Simulation summary

Q: What does r2SCAN+rVV10 give for Br1 Eu2 I3 (Pmc2₁, No. 26) (remark: the magnetic order is undecided)?
A: The magnetic moment per atom is 2.33 Bohr magnetons per atom.

Q: What does r2SCAN give for Bi1 Pd3 (I4/mmm, No. 139)?
A: The formation energy per atom is -0.23 eV per atom.

Task: estimate the r2SCANh result for LiBeB3N4 (R3m).
Answer: formation energy per atom -1.23 eV per atom

Task: estimate the r2SCAN+U+rVV10 result for PbCoCl4 (I-42d).
Answer: cell volume per atom 27.2 Å^3/atom

Task: estimate the PBE result for As2 Ca1 Ga1 In1 (P3̄m1, No. 164).
Answer: cell volume per atom 25.6 Å^3/atom

Task: estimate the r2SCAN+rVV10 result for Li2AuBi (F-43m).
Answer: magnetic moment per atom 0.00 Bohr magnetons per atom

Experiment gives Cl3 Nb1 O1 (P42/mnm) a formation enthalpy of -887 kJ/mol (298 K).
Task: estimate the r2SCAN+rVV10 result for Cl3 Nb1 O1 (P4̄2₁m, No. 113).
Answer: formation energy per atom -1.98 eV per atom

Task: estimate the PBE result for MgOs2Si (P4/mmm).
Answer: ρ 12.68 g cm⁻³, cohesive energy 5.77 eV per atom and Fermi-level density of states 0.83 per eV per atom

Task: estimate the HSE06 result for Ba5Hf4Zr2O17 (Cmmm).
Answer: formation energy per atom -3.44 eV per atom

Q: What does r2SCAN give for Ni2 Y3 (Cmmm, No. 65) (non-spin-polarized)?
A: The bulk modulus is 65 GPa.

Task: estimate the PBE result for Si2 Tc2 Th1 (I4/mmm, No. 139).
Answer: formation energy per atom -0.66 eV per atom

Q: What does r2SCAN+U give for La2CoRhO6 (C2/m)?
A: The ρ is 7.21 g cm⁻³, the formation energy with respect to competing phases is -1 meV per atom and the Fermi-level density of states is 0.07 per eV per atom.

Task: estimate the GW (G0W0@r2SCAN) result for Na1 P1 S3 (Cc, No. 9).
Answer: calculated E_gap 4.34 eV

Q: What does r2SCAN give for Ti5NiSb3 (P63/mcm) (remark: the magnetic order is undecided)?
A: The highest magnetic moment on any atom is 0.19 μB, the saturation magnetization is 0.00 T, the absolute spin polarisation at the Fermi level is 0.0 % and the energy by which FM order is favored over the best competing order is 0.0 meV per magnetic atom.

Task: estimate the PBE result for Ga2 Hf1 Zn2 (Cmmm, No. 65).
Answer: cell volume per atom 16.5 Å^3/atom

Q: What does PBEsol give for Pd1 Sc1 Y1 (Pnma, No. 62)?
A: The ρ is 6.03 g cm⁻³ and the Fermi-level density of states is 1.05 per eV per atom.

Task: estimate the r2SCAN result for Ba1 Mo2 P2 (I4/mmm, No. 139).
Answer: formation energy per atom -0.78 eV per atom

Task: estimate the r2SCAN+rVV10 result for C2 Ca1 N2 Ni1 (P3m1, No. 156).
Answer: cell volume per atom 13.0 Å^3/atom

Task: estimate the r2SCAN result for B1 Fe4 P1 (Pmc2₁, No. 26).
Answer: magnetic moment per atom 1.38 Bohr magnetons per atom

Task: estimate the r2SCAN result for Al1 Li4 Nb1 O6 (C2, No. 5) (remark: the crystal is unstable).
Answer: anodic limit vs. Li 3.02 V, reduction limit V_red (vs. Li) 1.50 V and width of the stable potential window against lithium 1.52 V

Measurements on Ba1 Si2 (P-3m1) find a volume of 25.20 Å³/atom (diffraction).
Q: What does r2SCAN give for Ba1 Si2 (P6₃/mmc, No. 194)?
A: The cell volume per atom is 25.3 Å^3/atom.

Q: What does r2SCAN give for In3 Ni2 Pd1 Th3 (P6̄2m, No. 189) (non-spin-polarized)?
A: The bulk modulus is 104 GPa.

Task: estimate the r2SCAN result for Mg(BF4)I (Cm).
Answer: cell volume per atom 17.1 Å^3/atom

Measurements on Fe1 Na1 O2 (Pna21) find a volume of 13.60 Å³/atom (diffraction).
Task: estimate the r2SCAN result for Fe1 Na1 O2 (Fd3̄m, No. 227).
Answer: cell volume per atom 18.3 Å^3/atom